* VTi2CN2 (space group #156): PET-MAD-S 1.6 (machine-learned potential) (remark: without LO-TO splitting) top optical phonon 638 cm⁻¹
* Al2GaSbAs2 (space group #119): PET-OMAD-S (machine-learned potential) (remark: without LO-TO splitting) top optical phonon 354 cm⁻¹
* CdK4Sb2 (space group #166): DFT (LDA) (remark: without LO-TO splitting) top optical phonon 227 cm⁻¹
* rock salt scandium arsenide (space group #225), under 5 GPa: DFT-PBEsol (remark: without LO-TO splitting) top optical phonon 273 cm⁻¹
* rock salt titanium carbide, +1.6% biaxial strain parallel to (110), zero out-of-plane strain: GFN1-xTB (tight binding) (remark: without LO-TO splitting) top optical phonon 357 cm⁻¹
* Mg2La (space group #227): DFT-PBEsol (remark: without LO-TO splitting) top optical phonon 305 cm⁻¹
* wurtzite boron phosphide: PET-OMAD-S (machine-learned potential) (remark: without LO-TO splitting) top optical phonon 788 cm⁻¹ [observed: BP (zinc blende, F-43m): highest zone-centre phonon = 794 cm⁻¹ (300 K, Raman scattering)]
* B2 RhAl (space group Pm-3m), on the lattice of RhGa: DFT (LDA) (remark: without LO-TO splitting) top optical phonon 274 cm⁻¹
* ZnCu2Ni (space group #123): DFT-PBEsol (remark: without LO-TO splitting) top optical phonon 262 cm⁻¹
* V2Mo (space group #227): DFT-PBEsol (remark: without LO-TO splitting) top optical phonon 447 cm⁻¹
* hexagonal LaCl3 (space group P63/m): DFT-PBEsol (remark: without LO-TO splitting) top optical phonon 252 cm⁻¹ [observed: highest zone-centre phonon = 217 cm⁻¹ (Raman scattering)]
* hcp Zn (space group P63/mmc): DFT-PBEsol (remark: without LO-TO splitting) top optical phonon 136 cm⁻¹ [observed: highest zone-centre phonon = 4.57 THz (hcp, 80 K, Γ3+ mode)]
* CaCN2 (calcium cyanamide) (space group #166), +1.5% biaxial strain parallel to (0001), zero out-of-plane strain: PET-MAD-S 1.6 (machine-learned potential) (remark: without LO-TO splitting) top optical phonon 1986 cm⁻¹ [observed: unstrained CaCN2 (R-3m): highest zone-centre phonon = 2031 cm⁻¹ (powder, IR absorption)]
* Zn2SrN2 (space group #164): DFT-PBEsol (remark: without LO-TO splitting) top optical phonon 459 cm⁻¹
* Ga (space group Cmce): DFT-r2SCAN (remark: without LO-TO splitting) top optical phonon 241 cm⁻¹ [observed: highest zone-centre phonon = 246 cm⁻¹ (Raman scattering)]
* TlNi2S2 (space group #139): PET-OMAD-S (machine-learned potential) (remark: without LO-TO splitting) top optical phonon 307 cm⁻¹
* Al2S3 (aluminum sulfide) (space group #167): DFT-PBEsol (remark: without LO-TO splitting) top optical phonon 411 cm⁻¹
* HfTi2CN2 (space group P-3m1): PET-OMat-S (machine-learned potential) (remark: without LO-TO splitting) top optical phonon 624 cm⁻¹
* calcite calcium carbonate: DFT-PBEsol (remark: without LO-TO splitting) top optical phonon 1432 cm⁻¹ [observed: CaCO3 (calcite, R-3c): highest zone-centre phonon = 1440 cm⁻¹ (powder, film, micro-Raman)]
* Al2CaC2 (space group #164): PET-OMat-S (machine-learned potential) (remark: without LO-TO splitting) top optical phonon 570 cm⁻¹
* ZnO (zinc oxide) (space group #216): DFT-PBE (remark: without LO-TO splitting) top optical phonon 363 cm⁻¹ [observed: ZnO (P63mc): highest zone-centre phonon = 552 cm⁻¹ (the silent B1 mode, at 10 K, by inelastic neutron scattering, on a single crystal)]
* Co2IrTa (space group #123): DFT-PBE (remark: without LO-TO splitting) top optical phonon 236 cm⁻¹
* PbMg3Se4 (space group #215): PET-OMat-S+D3(BJ) (machine-learned potential) (remark: without LO-TO splitting) top optical phonon 280 cm⁻¹
* L12 Pd3La, biaxial ε∥ = -3.6%, (001) plane: PET-OMAD-S (machine-learned potential) (remark: without LO-TO splitting) top optical phonon 199 cm⁻¹
* B2 ruthenium aluminide, under 10 GPa: WC (remark: without LO-TO splitting) top optical phonon 346 cm⁻¹
* white tin (tin), biaxial ε∥ = +1.5%, (001) plane: DFT-r2SCAN (remark: without LO-TO splitting) top optical phonon 115 cm⁻¹ [observed: Sn (β-Sn, I41/amd): highest zone-centre phonon = 126.6 cm⁻¹ (Γ5 mode, zero-pressure value of fit to pressure data, Raman spectroscopy)]
* B2 cobalt aluminide, under 12 GPa: DFT (LDA) (remark: without LO-TO splitting) top optical phonon 380 cm⁻¹
* MgAgAs-type hafnium nickel tin: DFT-PBEsol (remark: without LO-TO splitting) top optical phonon 230 cm⁻¹
* TaZr2C2N (space group #164): DFT-PBEsol (remark: without LO-TO splitting) top optical phonon 643 cm⁻¹
* rock-salt TlBr (space group Fm-3m): DFT-PBE (remark: without LO-TO splitting) top optical phonon 46 cm⁻¹ [observed: TlBr (Pm-3m): zone-centre TO phonon = 43 cm⁻¹ (infrared reflectivity oscillator fit)]
* hcp Ag (space group P63/mmc), +2% uniaxial strain along [1-100]: EAM (force field) (remark: without LO-TO splitting) top optical phonon 172 cm⁻¹
* Mo3Ti (space group #123): DFT-PBEsol (remark: without LO-TO splitting) top optical phonon 309 cm⁻¹